Calculated properties

Calculations on BiTe2Tl (R-3m) (on the r2SCAN+rVV10 structure) with PBEsol-1/2 yield a calculated energy gap of 1.33 eV.

With DFT (PBE), we obtain for CdCu3O12Ti4 (Im-3) a calculated energy gap of 0.50 eV.

Measurements on DyFeO3 (Pnma) find a band gap of 2.1 eV (nanostructure). Calculations on DyFeO3 (Pnma) with HSEsol (remark: 4f levels left out) yield a calculated energy gap of 3.52 eV.

When KClO3 (P21/m) is measured, the band gap is 8.0 eV (reflection and photoemission yield spectra). Calculations on monoclinic KClO3 (P21/m) with BLYP yield a calculated energy gap of 5.33 eV.

With HSE06+D3, we obtain for B3KO5 (P21/c) a calculated energy gap of 7.08 eV.

Calculations on Mn2ZnAs2 (P-3m1) with BLYP yield a calculated energy gap of 0.00 eV.

When PbSe (Fm-3m) is measured, the band gap is 0.26 eV (rocksalt, direct). Calculations on rock-salt PbSe (Fm-3m) with LAK yield a calculated energy gap of 1.17 eV.

Experimentally, CoO3Ti (R-3) has a band gap of 2.28 eV. Calculations on ilmenite-type CoO3Ti with r2SCAN0 yield a calculated energy gap of 4.94 eV.

Experiment gives B8Cd12Ge17O58 (phase not stated) a band gap of 4.27 eV (powder). With HSE06+D3, we obtain for B8Cd12Ge17O58 (P-4) a calculated energy gap of 3.90 eV.

With r2SCAN+rVV10, we obtain for Al2Mo3O12 (P21/c) a calculated energy gap of 4.25 eV.

Experimentally, Cr2N (P-31m) has a band gap of 0 eV (metallic, no gap). Calculations on Cr2N (P-31m) with r2SCAN-L yield a calculated energy gap of 0.00 eV.

With r2SCAN+D3, we obtain for Ca5FO12P3 (P63/m) a calculated energy gap of 6.48 eV.

With r2SCAN's gap plus its shift to 300 K, by r2SCAN's harmonic phonons, and in part a learned potential's expansion of a structure that it relaxed and DFT didn't, we obtain for double perovskite Ba2MgO6W (on the r2SCAN structure) a calculated energy gap of 2.75 eV.

Calculations on PbBi2S4 (Pnma) with HSE06+D3 yield a calculated energy gap of 1.60 eV.

As measured, Ga2S3 (Cc) has a band gap of 3.2 eV. Calculations on monoclinic Ga2S3 (Cc) with r2SCAN meta-GGA yield a calculated energy gap of 2.33 eV.

Experiment gives CdCu2S4Si (Pmn21) a band gap of 2.45 eV (wurtz-stannite, 300 K, indirect). Calculations on wurtz-stannite CdCu2S4Si (on the r2SCAN structure) with r2SCANh yield a calculated energy gap of 2.16 eV.

When BiClO (P4/nmm) is measured, the band gap is 3.3 eV (layered tetragonal, powder, diffuse reflectance). Calculations on matlockite-type BiClO (on the r2SCAN+rVV10 structure) with an optimally tuned hybrid with spin-orbit coupling yield a calculated energy gap of 3.90 eV.

Experiment gives CsErTe3Zn (Cmcm) a band gap of 2.12 eV (orthorhombic, approximate). With DFT-LDA, we obtain for CsErTe3Zn (Cmcm) (remark: 4f levels left out) a calculated energy gap of 1.12 eV.

With revPBE, we obtain for rock-salt VO (Fm-3m) a calculated energy gap of 0.64 eV.

With CAM-B3LYP, we obtain for NaLuS2 (R-3m) (on the r2SCAN structure) a calculated energy gap of 6.09 eV.

Calculations on rock-salt AsGd with rVV10 yield a calculated energy gap of 0.00 eV.

With B3LYP, we obtain for orthorhombic BaI2 (Pnma) a calculated energy gap of 5.04 eV.

Measurements on AgAlSe2 (I-42d) find a band gap of 2.55 eV (chalcopyrite). Calculations on chalcopyrite AgAlSe2 with HSE06 hybrid DFT yield a calculated energy gap of 2.30 eV.

When CaTa2O6 (phase not stated) is measured, the band gap is 4.0 eV. Calculations on CaTa2O6 (Pnma) with HSE06+D3 yield a calculated energy gap of 5.23 eV.